DFT results

rhombohedral Mg2ZnWO6 (R3) was studied in B1WC, where its calculated largest eigenvalue gap in the neighborhood of the Fermi level equals 4.416 eV and its calculated gap between the highest occupied and lowest unoccupied levels equals 4.416 eV. Within HSE06 hybrid DFT, indium incorporated on the tin sublattice in tetragonal ordered Sn0.125Ge0.625Si0.25 (I-4) (12.5% In) (remark: doubtful: the k-mesh, or the interpolation on it, may be too coarse) is found to have a calculated largest eigenvalue gap in the neighborhood of the Fermi level of 0.719 eV. Within DFT (PBEsol), W substituting for Pb in galena (PbS) (Fm-3m) (1 in 16) (remark: doubtful: the moment doesn't fit the electron count, so bands are partly filled on this k-mesh) is found to have a calculated largest eigenvalue gap in the neighborhood of the Fermi level of 0.629 eV and a calculated gap between the highest occupied and lowest unoccupied levels of 0.000 eV. In the lab, undoped PbS (galena, Fm-3m) shows a band gap of 0.4 eV. Within DD-RSH-CAM, chalcopyrite CuGaS2 (I-42d) is found to have a calculated largest eigenvalue gap in the neighborhood of the Fermi level of 2.716 eV and a calculated gap between the highest occupied and lowest unoccupied levels of 2.716 eV. In the lab, it shows a band gap of 2.4 eV. Within B1WC, cerium incorporated on the aluminum sublattice in orthorhombic Al2O3 (Pbcn) (1 in 16) is found to have a calculated largest eigenvalue gap in the neighborhood of the Fermi level of 3.971 eV, a calculated gap between the highest occupied and lowest unoccupied levels of 2.280 eV, a net spin magnetic moment per cell of 1 μ_B and a largest local spin magnetic moment μ_spin of 0.964 μ_B. Measurements on undoped Al2O3 (α, R-3c) find a band gap of 8.7 eV (single crystal). Within WC, tetragonal NaBiTi2O6 (P4mm) is found to have a calculated largest eigenvalue gap in the neighborhood of the Fermi level of 2.422 eV and a calculated gap between the highest occupied and lowest unoccupied levels of 2.422 eV. Experiment gives Bi0.5Na0.5TiO3 (rhombohedral perovskite, R3c) a band gap of 3.07 eV (powder, UV-vis absorption). Within RS-DDH, lutetium incorporated on the platinum sublattice in half-Heusler TiPtGe (F-43m) (25% Lu) (remark: doubtful: the moment doesn't fit the electron count, so bands are partly filled on this k-mesh) is found to have a calculated largest eigenvalue gap in the neighborhood of the Fermi level of 0.460 eV, a calculated gap between the highest occupied and lowest unoccupied levels of 0.000 eV, a net spin magnetic moment per cell of 0.786 μ_B and a largest local spin magnetic moment μ_spin of 0.135 μ_B. Within DD-r2SCANH, antimony incorporated on the tellurium sublattice (site 4 of 6) in monoclinic Mg2Cd5HgTe8 (Cm) (6.25% Sb) (remark: doubtful: a missing or small moment may come from starting with too little spin, or none) is found to have a calculated largest eigenvalue gap in the neighborhood of the Fermi level of 1.363 eV, a net spin magnetic moment per cell of 0.000 μ_B and a largest local spin magnetic moment μ_spin of 0.000 μ_B. A neutral S vacancy (site 3 of 3) in TiSn3S6Se2 (P-3m1) (36-atom cell) was studied in r2SCAN meta-GGA (remark: doubtful), where its calculated largest eigenvalue gap in the neighborhood of the Fermi level equals 0.621 eV. BeCdZnTe3 (P3m1) was studied in DFT (PBEsol), where its calculated largest eigenvalue gap in the neighborhood of the Fermi level equals 1.197 eV and its calculated gap between the highest occupied and lowest unoccupied levels equals 1.197 eV. Within r2SCAN meta-GGA, α-B (R-3m) is found to have a calculated largest eigenvalue gap in the neighborhood of the Fermi level of 1.608 eV and a calculated gap between the highest occupied and lowest unoccupied levels of 1.608 eV. As measured, B (phase not stated) has a band gap of 1.6 eV. orthorhombic LiMgInO3 (Imm2) was studied in HSE06 hybrid DFT, where its calculated largest eigenvalue gap in the neighborhood of the Fermi level equals 4.183 eV and its calculated gap between the highest occupied and lowest unoccupied levels equals 4.183 eV.